Simulation summary

With LDA, we obtain for YFeB (P4/nmm) ((001) in-plane biaxial strain of +2%) a density of states within about 0.2 eV of the Fermi level of 1.059 states/eV per atom, an energy relative to the unstrained cell of 4.730 meV/atom and a mean in-plane stress, positive in tension of 2.907 GPa.

With HSE06, we obtain for La2CoNiC (P4/mmm) a density of states within about 0.2 eV of the Fermi level of 0.417 states/eV per atom, a shear modulus (Hill average) of 34.59 GPa, a Young's modulus (Hill average) of 92.96 GPa, an elastic constant C11 of 183.1 GPa, an elastic constant C12 of 59.89 GPa and an elastic constant C13 of 23.71 GPa.

Calculations on Sr2TiNbO6 (I4/m) with r2SCAN+rVV10 yield a density of states within about 0.2 eV of the Fermi level of 0.218 states/eV per atom.

Calculations on Zr4C2SbS (P-6m2) with WC yield a density of states within about 0.2 eV of the Fermi level of 0.373 states/eV per atom.

With r²SCAN, we obtain for La2Pd2Ag (Cmmm) a density of states within about 0.2 eV of the Fermi level of 0.648 states/eV per atom.

Calculations on tetragonal YC2 (I4/mmm) (+2% uniaxial strain along [110], other dimensions held) with TM yield a density of states within about 0.2 eV of the Fermi level of 0.261 states/eV per atom and a mean Fermi velocity of 9.106 10⁵ m/s.

Calculations on Zn2InAs2 (I4/mmm) with HSE06 yield a density of states within about 0.2 eV of the Fermi level of 0.293 states/eV per atom.

With PBEsol, we obtain for Fe3Al (Fm-3m) a density of states within about 0.2 eV of the Fermi level of 0.889 states/eV per atom, a mean Fermi velocity of 2.394 10⁵ m/s, a spin polarisation near the Fermi level of -36.16 %, a largest spin moment on one atom of 2.307 μB, a magnetocrystalline anisotropy (positive for an easy axis) of 0.000 meV/atom and a magnetocrystalline anisotropy per volume (positive for an easy axis) of 0.000 MJ/m³. In the lab, it shows an ordered moment of 2.16 μB (DO3, for Fe, 298 K, Fe_II site (8 Fe neighbours), spin moment, neutron diffraction) and a magnetic anisotropy constant of -0.019 MJ/m³ (Fe3Al-type ordered, 80 K, K1, annealed, ordered).

With PBEsol, we obtain for In2BNAs2 (Imm2) a density of states within about 0.2 eV of the Fermi level of 0.239 states/eV per atom.

Calculations on MgPtGa (P-6m2) with SCAN+rVV10 yield a density of states within about 0.2 eV of the Fermi level of 0.304 states/eV per atom, a mean Fermi velocity of 7.771 10⁵ m/s and an energy relative to the I4mm structure of -55.61 meV/atom.

With WC, we obtain for BaScB2O6 (R-3) a density of states within about 0.2 eV of the Fermi level of 0.504 states/eV per atom.

With WC, we obtain for Mn3Ge (Pm-3m) (+1.5% uniaxial deformation along [001]) a density of states within about 0.2 eV of the Fermi level of 1.129 states/eV per atom, a mean Fermi velocity of 1.867 10⁵ m/s, a spin polarisation near the Fermi level of 61.89 %, a largest spin moment on one atom of 1.664 μB, a magnetocrystalline anisotropy (positive for an easy axis) of -0.031 meV/atom and a magnetocrystalline anisotropy per volume (positive for an easy axis) of -0.416 MJ/m³. As measured, unstrained Mn3Ge (D0_22, I4/mmm) has a magnetic anisotropy constant of 0.91 MJ/m³ (298 K). As measured, unstrained Mn3Ge (hexagonal, P63/mmc) has an ordered moment of 2 μB (for Mn, neutron diffraction).

With PBEsol, we obtain for La2NiCuSi4 (Amm2) (+2.4% biaxial strain parallel to (001), zero out-of-plane strain) a density of states within about 0.2 eV of the Fermi level of 0.308 states/eV per atom, an energy relative to the unstrained cell of 14.75 meV/atom and a mean in-plane stress, positive in tension of 5.261 GPa.

With PBEsol, we obtain for karelianite (V2O3) a density of states within about 0.2 eV of the Fermi level of 0.305 states/eV per atom, a spin polarisation near the Fermi level of 22.94 % and a largest spin moment on one atom of 1.013 μB. Measurements on it find an ordered moment of 1.2 μB (for V).

Calculations on NiCuAl2 (P4/mmm) (+2% biaxial strain parallel to (001), zero out-of-plane strain) with r²SCAN yield a density of states within about 0.2 eV of the Fermi level of 0.235 states/eV per atom, a mean Fermi velocity of 9.299 10⁵ m/s, an energy relative to the unstrained cell of 9.751 meV/atom and a mean in-plane stress, positive in tension of 6.187 GPa.

With v2-sregTM, we obtain for Ni3Sn (Fm-3m) (at 16 GPa) a density of states within about 0.2 eV of the Fermi level of 0.632 states/eV per atom and a mean Fermi velocity of 5.065 10⁵ m/s.

With PBEsol, we obtain for Ba2Mn2Rh2As3P (C2) (at 4.5 gigapascals) a density of states within about 0.2 eV of the Fermi level of 0.537 states/eV per atom.

With PBEsol, we obtain for Co2B (I4/mcm) (at 5 gigapascals) a density of states within about 0.2 eV of the Fermi level of 1.043 states/eV per atom, a spin polarisation near the Fermi level of -48.45 % and a largest spin moment on one atom of 0.905 μB. In experiments on Co2B (I4/mcm) at ambient pressure, the ordered moment is 0.764 μB (for Co, saturation magnetization).

With PBEsol, we obtain for Ti2S (P63/mmc) a density of states within about 0.2 eV of the Fermi level of 0.702 states/eV per atom.

With HSE06, we obtain for Ti4IrNi3 (R-3m) ((0001) in-plane biaxial strain of -1.6%) a density of states within about 0.2 eV of the Fermi level of 0.668 states/eV per atom, an energy relative to the unstrained cell of 5.152 meV/atom and a mean in-plane stress, positive in tension of -3.947 GPa.

With PBEsol, we obtain for Mn2FePtPd2 (P4mm) (+3% uniaxial deformation along [110]) (remark: not the ground state) a density of states within about 0.2 eV of the Fermi level of 0.612 states/eV per atom, a spin polarisation near the Fermi level of -50.98 %, a largest spin moment on one atom of 3.823 μB, an energy relative to the unstrained cell of 5.541 meV/atom and a uniaxial stress, positive in tension of 4.301 GPa.

Calculations on SnSi4C3Ge2 (Imm2) ((100) in-plane biaxial strain of +1%) with r²SCAN yield a density of states within about 0.2 eV of the Fermi level of 0.146 states/eV per atom.

With HSE06, we obtain for Mn3Fe2Ni2 (Imm2) (at 15 gigapascals) a density of states within about 0.2 eV of the Fermi level of 0.261 states/eV per atom, a spin polarisation near the Fermi level of -30.62 % and a largest spin moment on one atom of 3.607 μB.

With LDA, we obtain for ZnSbAs (P3m1) (-4.5% biaxial strain parallel to (0001), zero out-of-plane strain) a density of states within about 0.2 eV of the Fermi level of 0.334 states/eV per atom and a mean Fermi velocity of 10.42 10⁵ m/s.

With r2SCAN+D4, we obtain for InAl2C (P63/mmc) a density of states within about 0.2 eV of the Fermi level of 0.117 states/eV per atom.

Calculations on Y3CuSe6 (P-1) (+3% uniaxial deformation along [001]) with r2SCAN+SOC yield a density of states within about 0.2 eV of the Fermi level of 0.267 states/eV per atom, an energy relative to the unstrained cell of 3.865 meV/atom and a uniaxial stress, positive in tension of 1.409 GPa.

With rSCAN, we obtain for ordered Hf0.5Ti1.5N (P4mm) a density of states within about 0.2 eV of the Fermi level of 0.467 states/eV per atom.

Calculations on VMoSi3C5 (P3m1) (using the TaMoSi3C5 cell parameters) with HSE06 yield a density of states within about 0.2 eV of the Fermi level of 0.196 states/eV per atom.

With v2-sregTM, we obtain for Nb2Co3Al3 (P4mm) (+2.25% uniaxial strain along [110], other dimensions held) a density of states within about 0.2 eV of the Fermi level of 0.715 states/eV per atom.

Calculations on NbRu2Al3 (P4/mmm) (strained +2.25% in shear between [001] and [100]) with TPSS yield a density of states within about 0.2 eV of the Fermi level of 0.705 states/eV per atom.

Calculations on Nb2IrGa3 (R-3m) with r²SCAN yield a density of states within about 0.2 eV of the Fermi level of 0.555 states/eV per atom.

Calculations on MnFeGe (P63/mmc) (at 3 GPa) with r²SCAN yield a density of states within about 0.2 eV of the Fermi level of 0.968 states/eV per atom, a spin polarisation near the Fermi level of -67.99 % and a largest spin moment on one atom of 3.508 μB.